Simulation summary

Within r2SCAN, the (310) surface of Sr2Cu(PO4)2 (C2/m) (ending in 2 O over O, from the bulk band edges) is found to have an electron affinity of 5.1 eV.
LiAlSi(311) (F4̄3m) (a half-occupied layer of Si termination above Al, from the bulk band edges) was studied in HSE06, where its electron affinity equals 3.8 eV.
Within HSE06, the (112̄0) face of zincite (ZnO) (ZnO termination above ZnO, from the bulk band edges) is found to have an electron affinity of 4.5 eV. In experiments on the (11-20) surface of ZnO (P63mc), the electron affinity is 4.38 eV ((11-20) face).
Within HSE06, the (011) surface of C12H12CdO6 (C2221) (ending in H over HO, from the bulk band edges) is found to have an electron affinity of 2.9 eV.
Within r2SCAN, BaB₂O₄(112̄0) (R3c) (O termination above O and 2 Ba, from the bulk band edges) is found to have an electron affinity of 0.3 eV.
The (0001) surface of SrNi2(AsO4)2 (R-3) (ending in half a plane of Sr over O, from the bulk band edges) was studied in r2SCAN+U, where its electron affinity equals 2.1 eV.
Within HSE06, BaLa₂Cr₂TiO₉(111) (Cmmm) (O (out of BaTiO) termination above a half-occupied layer of O, LaCr (out of LaCrO) and 2 O, from the bulk band edges) is found to have an electron affinity of 2.6 eV.
chalcopyrite CdGeP₂(101) (I4̄2d) (a half-occupied layer of P termination above Cd, from the bulk band edges) was studied in HSE06, where its electron affinity equals 3.4 eV. In experiments on CdGeP2 (chalcopyrite, I-42d), the electron affinity is 3.98 eV.